In experiments on CO (P213), the refractive index is 1.3 (film, at 632.8 nm, 20 K, laser interferometry). Calculations on α-carbon monoxide [P2<sub>1</sub>3, cubic] (-1.2% uniaxial strain along [001]) with rev-vdW-DF2 yield an absorption edge at α = 10 μm⁻¹ of 5.790 eV, a R(589 nm) of 3.349 %, a n(589 nm) of 1.448, an extinction coefficient at 589 nm of 0.000, a n(193 nm) of 1.596 and an extinction coefficient at 193 nm of 0.325.
Calculations on Cu<sub>2</sub>CaGeTe<sub>4</sub> [I-42m, tetragonal] with r2SCAN-L (remark: doubtful) yield an orientationally averaged effective hole mass (harmonic average) of 0.562 m_0.
Experiment gives SnCl2 (phase not stated) a formation enthalpy of -325.1 kJ/mol (298 K, marked uncertain). Calculations on SnCl2 [P-3m1] with r2SCAN+rVV10 yield a formation energy of -1.10 eV atom⁻¹.
Calculations on Cd3HgS2Te2 [R3m] with AM05 (remark: doubtful: it includes the strain energy of another functional's geometry) yield a formation energy of -0.37 eV atom⁻¹.
Calculations on Dy<sub>2</sub>SbO<sub>2</sub> [I4/mmm, tetragonal] with MACE-MPA-0 (machine-learned potential) yield a formation energy of -2.84 eV atom⁻¹.
Calculations on Ta<sub>2</sub>Mo<sub>9</sub> [C2/m, monoclinic] with r²SCAN yield an a of 16.22 Å, a unit-cell edge length b of 3.176 Å, a unit-cell edge length c of 7.110 Å, a calculated density of 11.51 g/cc, an average distance from each atom to its closest neighbor of 2.729 Å and an angle between the a and c axes of the conventional cell of 105.1 °.
Calculations on Li<sub>4</sub>MnPd<sub>5</sub> [P4/mmm, tetragonal] with MS-B86bl (remark: not the ground state; doubtful: it includes the strain energy of another functional's geometry) yield a formation energy of -0.39 eV atom⁻¹.
With r²SCAN, we obtain for HfPd3Te2Se6 [P1] a DOS within ~0.4 eV of E<sub>F</sub> of 0.318 states/eV per atom.
With rMS-RPBEl, we obtain for TaMoCr<sub>2</sub>C<sub>2</sub> [Pm, monoclinic] a DOS within ~0.2 eV of E<sub>F</sub> of 0.749 states/eV per atom.
With LDA, we obtain for VIrRhCo [Pmmm, orthorhombic] (at 8 GPa) a DOS within ~0.2 eV of E<sub>F</sub> of 0.588 states/eV per atom and an average Fermi velocity of 4.338 10⁵ m/s.
With PET-OMAD-S (machine-learned potential), we obtain for CdGaPTe [R3m] an arithmetic mean of the Voigt and Reuss shear moduli of 22.89 GPa, an isotropic Young's modulus in the Voigt–Reuss–Hill (VRH) scheme of 60.14 GPa, a C11 of 80.88 GPa, a C12 of 32.32 GPa, a C13 of 37.45 GPa and a C33 of 116.6 GPa.
Calculations on Zr<sub>2</sub>TiGe<sub>2</sub> [P4/mbm, tetragonal] with PET-OMAD-S (machine-learned potential) yield a C44 of 90.62 GPa, a Poisson's ratio (Hill) of 0.268, a polycrystalline longitudinal sound velocity of 5.489 km s⁻¹, an aggregate shear-wave velocity V<sub>S</sub> of 3.090 km s⁻¹ and a Debye temperature from elastic wave velocities of 391.1 K.